Calculations on PtSe2O8 in C2/m, #12 with MACE-MPA-0+D3(BJ) (machine-learned potential) yield a mean atomic volume of 15.9 A^3/atom.
Calculations on Nb4GaSi in I422, #97 with r²SCAN yield a mean atomic volume of 16.7 A^3/atom.
Calculations on Cd2SnPbAs4 in I-42m, #121 with GGA-PBEsol yield a mean atomic volume of 28.7 A^3/atom.
With DFT-LDA, we obtain for Zr2VB4 in Immm (+2.4% biaxial strain in the (001) plane) a mean atomic volume of 10.9 A^3/atom.
Calculations on Hf3NbRh2 in P4/mmm with GGA-PBEsol yield a mean atomic volume of 17.6 A^3/atom.
With MACE-MPA-0 (machine-learned potential), we obtain for AuRhO2 in P63/mmc, #194 a mean atomic volume of 13.1 A^3/atom.
Calculations on LiAgGa2Se4 in I-4, #82 with r²SCAN yield a mean atomic volume of 24.1 A^3/atom.
With GFN1-xTB (tight binding), we obtain for ordered GaP0.75As0.25 in P3m1, #156 (+0.5% biaxial strain in the (11-20) plane) a mean atomic volume of 23.0 A^3/atom.
Calculations on Ag5Sn in C2, #5 with mBEEF yield a mean atomic volume of 18.2 A^3/atom.
Calculations on HfIrCu in Cmcm, #63 (-2.25% biaxial strain in the (010) plane) with HSE yield a mean atomic volume of 15.9 A^3/atom.
With r2SCAN+SOC, we obtain for Lu3ScB8 in P6/mmm, #191 (+1% biaxial strain in the (11-20) plane) a mean atomic volume of 11.0 A^3/atom.
With AM05, we obtain for In2Ga4PAs5 in Pmm2, #25 a mean atomic volume of 24.0 A^3/atom.
Calculations on TiZrSSe3 in P3m1 with rVV10 yield a mean atomic volume of 23.6 A^3/atom.
Calculations on HfNCl in Pmmn with r2SCAN+D3(BJ) (remark: doubtful: two programs disagree under rev-vdW-DF2) yield a mean atomic volume of 19.0 A^3/atom.
With Tersoff (force field), we obtain for Si3C in P-4m2, #115 (-0.8% biaxial strain in the (001) plane) (remark: doubtful: it relaxed to a cell whose proportions differ from the given one's by over 8%) a mean atomic volume of 14.1 A^3/atom.
With GGA-PBEsol, we obtain for MoCuZn2 in P4/mmm, #123 a mean atomic volume of 13.3 A^3/atom.
Calculations on BaThF6 in Fm-3m with r²SCAN yield a mean atomic volume of 28.3 A^3/atom.
Calculations on Nb3MoRu2 in Cmmm, #65 (-1.5% biaxial strain in the (001) plane) with r²SCAN yield a mean atomic volume of 15.8 A^3/atom.
Calculations on BaPd2Ge in R-3m, #166 with DFT-LDA yield a mean atomic volume of 22.2 A^3/atom.
Calculations on ordered InP0.2Sb0.8 in R3m, #160 with GGA-PBEsol yield a mean atomic volume of 32.7 A^3/atom.
With MACE-MPA-0 (machine-learned potential), we obtain for ordered Sn0.1Ge0.9 in Cm, #8 a mean atomic volume of 24.4 A^3/atom.
With GGA-PBEsol, we obtain for NiCu2Sn in Amm2, #38 a mean atomic volume of 13.3 A^3/atom. As measured, NiCu2Sn (Fm-3m) has a volume of 13.26 Å³/atom (diffraction).
Calculations on ZrSiC2 in P3m1, #156 (at 5 GPa) with r²SCAN yield a mean atomic volume of 13.0 A^3/atom.
With PET-OMAD-S (machine-learned potential), we obtain for Mg2CdZnSe4 in Amm2 a mean atomic volume of 25.7 A^3/atom.